According to DFT (PBEsol), CdO (space group Fm-3m) (-1.6% uniaxial strain along [001]) has a volume of 12.8 Å³/atom. When unstrained CdO (Fm-3m) is measured, the volume is 12.94 Å³/atom (diffraction).
At the DFT (r2SCAN) level, Ni2CuIn3 (space group P-3m1) shows a density of 9.364 g/cm³, a mean distance to the nearest neighbour of 2.707 Å, a lattice constant a of 4.446 Å, a lattice constant c of 5.443 Å and a mean distance from the In site to its first shell of neighbours of 2.866 Å.
At the r²SCAN+SOC level, Na2In3Br2Cl3 (space group Cm) (remark: doubtful) shows a mean electron effective mass of 0.46 m_e.
At the PET-OMAD-S (machine-learned potential) level, W3Mo5 (space group Im-3m) shows a longitudinal speed of sound in a polycrystal of 5.457 km/s, a transverse speed of sound in a polycrystal of 2.738 km/s and an elastic Debye temperature of 366.9 K.
According to DFT (PBEsol), Yb2AgPtSb2 (space group P-4m2) has a volume of 23.9 Å³/atom.
According to PET-MAD-S 1.6 (machine-learned potential), MgHf2C (space group P6_3/mmc) has a bulk modulus of 87 GPa.
According to DFT (r2SCAN), Ga2Sb (space group P63/mmc) has a volume of 21.9 Å³/atom.
At the MACE-MPA-0 (machine-learned potential) level, CuNbO3 (space group C2/m) shows a formation energy of -2.04 eV/atom.
At the PET-OMAD-S (machine-learned potential) level, RhPt (space group P4/nmm) shows a bulk modulus of 282 GPa.
At the hybrid DFT (HSE06) level, Cr4Mg (space group P-1) shows a calculated band gap of 0.00 eV.
According to SevenNet-0 (machine-learned potential), MgCd5S4Te2 (space group Cm) has a shear modulus (Hill average) of 12.44 GPa, a Young's modulus (Hill average) of 34.02 GPa, a Poisson's ratio (Hill average) of 0.368, a longitudinal speed of sound in a polycrystal of 3.568 km/s, a transverse speed of sound in a polycrystal of 1.632 km/s and an elastic Debye temperature of 178.8 K.
At the DFT (r2SCAN) level, Hg3Cd5S8 (space group R3m) shows a lowest optical phonon at the zone centre (negative if imaginary) of 15.66 cm⁻¹, a mean lattice thermal conductivity at 300 K of 1.784 W/(m K), a lattice thermal conductivity across the c axis at 300 K of 2.045 W/(m K), a lattice thermal conductivity along the c axis at 300 K of 1.260 W/(m K) and a mean lattice thermal conductivity at 300 K with a single isotope of each element of 1.808 W/(m K).